{"formula": "Ti2TaSe6", "case": "Se-site P (PSe) (next to 3 Ti) in a sheet, 5.56% P", "xc": "r2SCAN+SOC", "workfunction [eV]": 5.2}
{"formula": "lutetium nickel borocarbide (LuNi2B2C)", "sg": "I4/mmm, No. 139", "case": "(100) facet, 5.1 Å film", "xc": "PW91", "workfunction [eV]": 4.3}
{"formula": "Mo2C", "sg": "Pbcn", "case": "(010) surface, 6.1 Å film", "xc": "GGA-PBE", "workfunction [eV]": 4.2, "experimental value": "Mo2C (phase not stated): work function = 4.74 eV"}
{"formula": "Mn", "sg": "P4132", "case": "(001) surface, 5.9 Å film", "xc": "GGA-PBE", "remark": "doubtful", "workfunction [eV]": 4.5, "experimental value": "Mn (bcc): work function = 4.1 eV"}
{"formula": "Nb2TaC3", "sg": "P-3m1, No. 164", "case": "(10-10) facet, 11.0 Å film", "xc": "GGA-PBE", "workfunction [eV]": 4.1}
{"formula": "Ni2Pd4Si3", "sg": "Amm2, No. 38", "case": "(010) facet, 10.6 Å film", "xc": "GGA-PBEsol", "workfunction [eV]": 4.8}
{"formula": "NbWSi4", "case": "slab cut parallel to the (001) plane, about 12 Å thick, with Ge for the outermost Si", "xc": "WC", "workfunction [eV]": 4.2}
{"formula": "NiCoFe", "sg": "C2/m, No. 12", "case": "(100) facet, 11.9 Å film", "xc": "r²SCAN", "remark": "doubtful", "workfunction [eV]": 5.0}
{"formula": "CoIrGeSi", "sg": "P21, No. 4", "case": "(100) facet, 14.1 Å film", "xc": "r²SCAN", "workfunction [eV]": 4.6}
{"formula": "MoW2Si6", "sg": "C222, No. 21", "case": "(001) facet, 19.8 Å film", "xc": "GGA-PBEsol", "workfunction [eV]": 4.3}
{"formula": "MoW", "sg": "Cmmm, No. 65", "case": "(100) facet, 9.4 Å film", "xc": "LDA", "workfunction [eV]": 3.8}
{"formula": "HfZr2CN2", "sg": "Immm", "case": "(001) surface, 4.9 Å film", "xc": "vdW-DF-cx", "workfunction [eV]": 2.3}
{"formula": "VTiSi4", "sg": "F222, No. 22", "case": "(110) facet, 4.1 Å film", "xc": "GGA-PBEsol", "workfunction [eV]": 4.1}
{"formula": "TaSTe", "sg": "R3m, No. 160", "case": "freestanding sheet, 1 layer", "xc": "r2SCAN+rVV10", "remark": "doubtful", "workfunction [eV]": 5.0}
{"formula": "TiHfSi2", "case": "slab cut parallel to the (010) plane, about 10 Å thick (on the ordered crystal's own axes), with Ta for the outermost Hf", "xc": "GGA-PBE", "workfunction [eV]": 4.3}
{"formula": "Td-tungsten telluride", "case": "freestanding sheet, 1 layer", "xc": "PBE+D3(BJ)", "workfunction [eV]": 4.3, "experimental value": "WTe2 (Pmn21): work function = 4.9 eV ((001) face, laser ARPES)"}
{"formula": "Ta2VCN2", "sg": "Amm2", "case": "(010) surface, 13.4 Å film", "xc": "LDA", "workfunction [eV]": 4.5}
{"formula": "TiGeSi", "sg": "C2/c, No. 15", "case": "(100) facet, 8.5 Å film", "xc": "GGA-PBE", "workfunction [eV]": 4.2}
{"formula": "In", "case": "(111) film, about 8 Å thick", "xc": "LDA+SOC", "workfunction [eV]": 4.1}
{"formula": "graphite (carbon)", "sg": "P63/mmc, No. 194", "case": "freestanding sheet, 1 layer", "xc": "GGA-PBE", "remark": "doubtful", "workfunction [eV]": 4.2, "experimental value": "C (graphene, P63/mmc): work function = 4.5 eV (monolayer, UPS)"}
{"formula": "HfZrC2", "sg": "Pmmn", "case": "(010) surface, 7.0 Å film", "xc": "GGA-PBEsol", "workfunction [eV]": 4.0}
{"formula": "SnInAg", "sg": "Amm2, No. 38", "case": "(010) facet, 8.7 Å film", "xc": "r²SCAN", "workfunction [eV]": 4.2}
{"formula": "L12 In3Sc", "case": "(111) facet, 12.9 Å film", "xc": "r²SCAN", "workfunction [eV]": 4.1}
{"formula": "CoMn", "sg": "P-6m2, No. 187", "case": "(11-20) facet, 6.1 Å film", "xc": "GGA-PBEsol", "remark": "doubtful", "workfunction [eV]": 4.2}